{"compound": "Al2 Ga1 N3", "space_group": "No. 164", "system": "+2.4% (10-10) biaxial strain", "method": "DFT-LDA", "volume [Å³ per atom]": 8.8}
{"compound": "ordered PbZr0.5Ti0.5O3", "space_group": "No. 123", "method": "DFT (PBEsol)", "volume [Å³ per atom]": 13.1}
{"compound": "Co1 Fe1 Pd2", "space_group": "No. 225", "method": "PET-OMat-S (machine-learned potential)", "volume [Å³ per atom]": 13.8}
{"compound": "ordered W0.5Mo0.5SSe", "space_group": "No. 187", "system": "-1.5% (0001) biaxial strain", "method": "PBE+D3(BJ)", "volume [Å³ per atom]": 18.0}
{"compound": "Ca2 I1 N1", "space_group": "No. 166", "method": "CHGNet 0.3.0 (machine-learned potential)", "volume [Å³ per atom]": 23.4}
{"compound": "Hf1 S1 Se1", "space_group": "No. 12", "method": "rev-vdW-DF2", "volume [Å³ per atom]": 23.8}
{"compound": "Cu3 In1 O2", "space_group": "No. 51", "method": "DFT (PBE)", "volume [Å³ per atom]": 16.1}
{"compound": "ordered Mg0.5Hg0.25Zn0.25O", "space_group": "No. 44", "method": "MACE-MPA-0 (machine-learned potential)", "volume [Å³ per atom]": 11.9}
{"compound": "CoPtNi", "space_group": "Imm2", "system": "+2% biaxial strain in the (001) plane", "method": "EAM (force field)", "volume [Å³ per atom]": 12.2}
{"compound": "stannite-type Cu2FeSnSe4", "system": "+1% (001) biaxial strain", "method": "DFT (PBEsol)", "volume [Å³ per atom]": 22.4}
{"compound": "C2 Si1 Ti1", "space_group": "No. 186", "method": "DFT (PBEsol)", "volume [Å³ per atom]": 11.6}
{"compound": "Ga1 Na1 Se2", "space_group": "No. 187", "method": "revPBE+D3(BJ)", "remark": "doubtful: the cell isn't fully relaxed", "volume [Å³ per atom]": 26.2}
{"compound": "ordered Hf0.5Zr0.5C", "space_group": "No. 123", "system": "uniaxially strained by -0.5% along [001]", "method": "SevenNet-0 (machine-learned potential)", "volume [Å³ per atom]": 12.8}
{"compound": "ordered Mg0.5Cd0.5Sn0.5Ge0.5O3", "space_group": "No. 146", "system": "+1.5% (0001) biaxial strain", "method": "PET-OMat-S (machine-learned potential)", "volume [Å³ per atom]": 11.6}
{"compound": "Nb1 O4 W1", "space_group": "No. 14", "method": "DFT (PBE)", "volume [Å³ per atom]": 10.7}
{"compound": "Ga1 In5 N6", "space_group": "No. 156", "system": "uniaxially strained by +0.5% along [0001]", "method": "PET-MAD-S 1.6 (machine-learned potential)", "volume [Å³ per atom]": 14.9}
{"compound": "Ca1 Ge4 Mn3 O12", "space_group": "No. 204", "method": "PBE+U", "volume [Å³ per atom]": 10.4}
{"compound": "Ni1 O6 Ti2 Zn1", "space_group": "No. 146", "system": "uniaxially strained by -2% along [1-100]", "method": "rigid-ion Morse (force field)", "volume [Å³ per atom]": 10.3}
{"compound": "Al1 Mo3 Nb3 Ni1", "space_group": "No. 25", "method": "PET-OMat-S (machine-learned potential)", "volume [Å³ per atom]": 16.0}
{"compound": "Mn4AuZn3", "space_group": "P4/mmm", "system": "-1% uniaxial strain along [100]", "method": "MACE-MPA-0 (machine-learned potential)", "volume [Å³ per atom]": 14.6}
{"compound": "Ti2SiGe", "space_group": "Pmma", "method": "DFT (PBEsol)", "volume [Å³ per atom]": 16.9}
{"compound": "Ga1 In1 O3", "space_group": "No. 161", "system": "+1.6% (11-20) biaxial strain", "method": "DFT (PBEsol)", "volume [Å³ per atom]": 11.3, "experimental value": "unstrained Ga1 In1 O3 (P63/mmc): volume 11.42 Å³/atom (diffraction)"}
{"compound": "Mg2ZnHgSTe3", "space_group": "Pmm2", "system": "+1% biaxial strain in the (001) plane", "method": "r2SCAN meta-GGA", "volume [Å³ per atom]": 30.0}
{"compound": "Sr1 Te2", "space_group": "No. 205", "method": "PET-OMat-S+D3(BJ) (machine-learned potential)", "volume [Å³ per atom]": 39.8}
{"compound": "Co1 Ni1 Si2", "space_group": "No. 31", "system": "+1.5% (100) biaxial strain", "method": "DFT (PBEsol)", "volume [Å³ per atom]": 11.6}
{"compound": "Ti2V4TaNbSi8", "space_group": "Amm2", "system": "-1.6% uniaxial strain along [100]", "method": "DFT (PBEsol)", "volume [Å³ per atom]": 14.0}
{"compound": "Ca1 O3 Ti1", "space_group": "No. 148", "method": "PET-OMAD-S (machine-learned potential)", "volume [Å³ per atom]": 11.9, "experimental value": "Ca1 O3 Ti1 (Pnma): volume 11.18 Å³/atom (298 K, diffraction)"}
{"compound": "Li3Cd", "space_group": "Fm-3m", "system": "-0.75% uniaxial strain along [111]", "method": "DFT-LDA", "volume [Å³ per atom]": 16.3}
{"compound": "ordered SnZr0.5Ti0.5O3", "space_group": "No. 25", "method": "DFT (PBEsol)", "volume [Å³ per atom]": 13.5}
{"compound": "ordered Al0.5Ga0.5As", "space_group": "No. 123", "method": "DFT (PBEsol)", "volume [Å³ per atom]": 18.4}
{"compound": "In6 Ir1 O8 Si2", "space_group": "No. 225", "system": "-1.2% (001) biaxial strain", "method": "DFT (PBE)", "volume [Å³ per atom]": 15.2}
{"compound": "β-Si3N4", "space_group": "P63/m", "system": "started as P63/m", "method": "DFT-LDA", "volume [Å³ per atom]": 10.3, "experimental value": "volume 10.42 Å³/atom (diffraction)"}